{"formula": "BiSe4V", "sg": "Cmmm", "xc": "DFT-PBEsol", "net magnetization [μ_B/atom]": 0.11}
{"formula": "Al4InN6Sc", "sg": "Cm", "case": "under biaxial strain of +3% in the (001) plane", "xc": "DFT-PBE", "remark": "doubtful", "direction-averaged hole mass mh (harmonic mean) [mₑ]": 0.846}
{"formula": "antifluorite Mg2Sn", "sg": "Fm-3m", "expt.": "highest zone-centre phonon 221 cm⁻¹ (antifluorite, ceramic, 300 K, Raman spectroscopy)", "xc": "DFT-r2SCAN", "remark": "without LO-TO splitting", "highest Γ-point phonon frequency [1/cm]": 224}
{"formula": "Br4ClCs5", "sg": "I4/m", "xc": "PET-OMat-S (machine-learned potential)", "volume per atom [Å³/atom]": 49.4}
{"formula": "Ni5Ga3", "sg": "Cmmm", "xc": "DFT-PBEsol", "enthalpy of formation [eV atom⁻¹]": -0.42}
{"formula": "CoFe", "sg": "Pm-3m", "case": "P = 6 GPa", "expt.": "CoFe (Pm-3m) at ambient pressure: saturation moment per atom 2.42 μB (ordered alloy)", "xc": "DFT-PBE", "net magnetization [μ_B/atom]": 2.20}
{"formula": "InN8ScY6", "sg": "C2/m", "xc": "SevenNet-l3i5+D3(BJ) (machine-learned potential)", "bulk elastic modulus [GPa]": 169}
{"formula": "O6PbSn2Sr", "sg": "Pmm2", "xc": "DFT-PBE", "bulk elastic modulus [GPa]": 124}
{"formula": "Sn2GeSi", "sg": "P3m1", "case": "+3% uniaxial strain along [0001]", "xc": "LAK", "average DOS within approximately ±0.2 eV of the Fermi level [states/eV per atom]": 0.209, "mean magnitude of the group velocity on the Fermi surface [10⁵ m/s]": 4.717}
{"formula": "C4Ge2Si5Sn", "sg": "P3m1", "xc": "PET-MAD-S 1.6 (machine-learned potential)", "GH [GPa]": 78.57, "Hill-averaged Young's modulus [GPa]": 197.6, "C11 [GPa]": 228.0, "C12 [GPa]": 66.00, "C13 [GPa]": 84.84, "C33 [GPa]": 314.8}
{"formula": "CsCl-type CuZr", "case": "uniaxial strain ε = -0.8% along [110]", "xc": "EAM (force field)", "energy difference ΔE with respect to the unstrained lattice [meV/atom]": 0.568, "uniaxial stress (+ tensile, − compressive) [GPa]": -1.356}
{"formula": "ScInN2", "sg": "P4/mmm", "xc": "WC", "remark": "doubtful", "direction-averaged hole mass mh (harmonic mean) [mₑ]": 0.523}
{"formula": "BaF4Fe", "sg": "Cmc21", "case": "ferromagnetically ordered", "xc": "WC", "net magnetization [μ_B/atom]": 0.67}
{"formula": "Ga3O6Y", "sg": "R3", "xc": "r2SCAN+D3(BJ)-ATM", "computed direct band gap [eV]": 3.931}
{"formula": "NaInO2", "sg": "R-3m", "case": "on the lattice of AgInO2", "xc": "MACE-MPA-0+D3(BJ) (machine-learned potential)", "C11 [GPa]": 156.1, "C12 [GPa]": 60.74, "C13 [GPa]": 46.57, "C33 [GPa]": 247.0, "C44 [GPa]": -33.70}
{"formula": "NiTa2", "sg": "Fm-3m", "xc": "DFT-PBEsol", "remark": "without LO-TO splitting", "highest Γ-point phonon frequency [1/cm]": 208}
{"formula": "NbRu2Ta", "sg": "Pmmm", "xc": "PW91", "average DOS within approximately ±0.2 eV of the Fermi level [states/eV per atom]": 1.122, "mean magnitude of the group velocity on the Fermi surface [10⁵ m/s]": 3.979}
{"formula": "GePd6Si2", "sg": "P-6", "case": "under biaxial strain of +1.5% in the (0001) plane", "xc": "DFT-PBE", "strain along the (0001) plane normal [%]": -2.552}
{"formula": "CaCl4Mg", "sg": "P2/m", "xc": "PBE+D3(BJ)", "volume per atom [Å³/atom]": 24.8}
{"formula": "AlCo2Cu", "sg": "P4/mmm", "xc": "DFT-PBEsol", "enthalpy of formation [eV atom⁻¹]": -0.13}
{"formula": "GdOs3Pb2", "sg": "P6/mmm", "case": "P = 3 GPa", "xc": "DFT-PBEsol", "average DOS within approximately ±0.2 eV of the Fermi level [states/eV per atom]": 1.257, "DOS spin polarization near EF [%]": 5.77, "maximum spin magnetic moment on a single atom [Bohr magnetons]": 6.754}
{"formula": "Li5O5Ta", "sg": "C2/m", "xc": "DFT-PBEsol", "remark": "doubtful", "direction-averaged hole mass mh (harmonic mean) [mₑ]": 1.764}
{"formula": "As2Ga3N", "sg": "P3m1", "xc": "DFT-PBE", "bulk elastic modulus [GPa]": 73}
{"formula": "In4SSe3", "case": "sheet", "xc": "DFT-r2SCAN", "unit-cell parameter a [Å]": 3.998, "unit cell dimension b [Å]": 6.919, "mean NN distance [Å]": 2.606, "thickness excluding van der Waals radii [Å]": 5.372}